Within r2SCAN meta-GGA, BiTlSiTe4 (I222) is found to have a mean atomic volume of 37.9 Å³ per atom.

Within r2SCAN, of the electrons alone, lithium barium technetium oxide (LiBa2TcO6) (Fm-3m) is found to have an optical refractive index of 2.216 and a birefringence Δn of 0.000.

Within r2SCAN+rVV10, quasi-harmonic to first order, rock-salt LaSe (Fm-3m) is found to have a mean linear thermal expansion coefficient at 300 K from r2SCAN of 10.1 10⁻⁶/K, an average linear thermal expansion coefficient from 300 to 1000 K calculated with r2SCAN of 10.6 10⁻⁶/K, a r2SCAN-calculated mean Grüneisen constant at 300 K of 1.57 and a thermal pressure coefficient αK_T at 300 K calculated with r²SCAN of 2.26 MPa/K.

ZnAu2BrCl3 (Ima2) was studied in r2SCAN+rVV10, where its mean atomic volume equals 25.9 Å³ per atom.

Ba4O5 (I4mm) was studied in r2SCAN meta-GGA, where its mean atomic volume equals 20.1 Å³ per atom.

beryllium phosphide (BeP8) (P-31m) was studied in r2SCAN meta-GGA, where its mean atomic volume equals 14.2 Å³ per atom.

CoNa2Te2F (P-3m1) was studied in r2SCAN+rVV10, where its net spin moment equals 0.00 μB/atom.

lithium calcium antimonide (LiCaSb) (Pnma) was studied in r2SCAN+rVV10, averaged at 300 K, where its average effective mass of holes equals 0.29 m_e.

potassium oxide (K2O) (P42/mnm) was studied in r2SCAN meta-GGA, where its net spin moment equals 0.00 μB/atom.

Within PBEsol, at 300 K with vibrations, Sc2HfSnB (P4/mmm) is found to have a PBEsol volume at 300 K including vibrational effects of 19.28 Å³ per atom.

Within GGA-PBEsol, intermetallic PdTl (P6/mmm) is found to have an electron-phonon resistivity ρe-ph at 300 K in the lowest-resistivity direction (SOC included) of 7.36 uOhm cm, a resistivity anisotropy ρ_max/ρ_min with SOC of 6.58, a Ziman electron-phonon resistivity at 77 K with SOC of 3.62 uOhm cm, a temperature coefficient of the phonon-limited resistivity at 300 K with spin-orbit coupling of 0.343 % per K, a Drude scattering time τ at 300 K (with SOC) of 12.0 fs and a Drude plasma frequency ωp from PBEsol with SOC of 4.91 eV.

Within r2SCAN+D4, tungsten molybdenum sulfide (W2MoS6) (Cm) is found to have a smallest energy separation to the next band among states near the valence band maximum of 0.58 eV, a hole effective mass in the lightest direction of 0.77 m_e, a hole effective mass in the heaviest direction of 0.84 m_e, an energy separation between the highest and second-highest valence bands at the VBM k-point of 0.67 eV and a mean in-plane effective mass of electrons me* of 0.41 m_e.

Within GGA-PBEsol, RaAcAu3Pb (P3m1) is found to have a ρ_calc of 11.98 g/cm^3 and an electronic density of states at the Fermi level N(EF) of 0.43 per eV per atom.

Within r2SCAN+rVV10, Cs2Rb3AgSb2 (R-3m) is found to have a frequency of the softest of the zone-centre optic and cell-doubling modes from r2SCAN with van der Waals interactions of 3 cm^-1.

BeSiN2 (Pmc21) was studied in r2SCAN meta-GGA, where its mean atomic volume equals 8.3 Å³ per atom. In experiments on BeSiN2 (Pna21), the volume is 8.36 Å³/atom (diffraction).

Within r2SCAN+U, at 0 K, by one route, tungsten oxide (WO3) (R3c) is found to have a Ps of 67.7 μC cm⁻².